At the r2SCAN+rVV10 level, dicalcium silicide (P6̄2m, No. 189) shows a V/N of 28 Å3/atom.

According to r2SCAN+rVV10, Au2(O2)F6 (C2221) has a V/N of 16 Å3/atom.

At the DFT-r2SCAN level, SrTiCu (Cmcm, No. 63) shows a V/N of 28 Å3/atom.

According to r2SCAN+U, BaSrTiF₆ (P2₁/c, No. 14) has a V/N of 15 Å3/atom.

At the r2SCAN+U level, CrVO4 (P2/c) shows a V/N of 10 Å3/atom. Measurements on CrVO4 (Cmcm) find a volume of 11.38 Å³/atom (diffraction).

According to DFT-r2SCAN, GaTi₂SiN₅ (P1̄, No. 2) has a V/N of 11 Å3/atom.

At the r2SCAN+rVV10 level, HgThMoSe₆ (P1, No. 1) shows a V/N of 27 Å3/atom.

According to r2SCAN+rVV10, Sn2Ge2Sb5 (P-3m1) (no spin) has a V/N of 28 Å3/atom.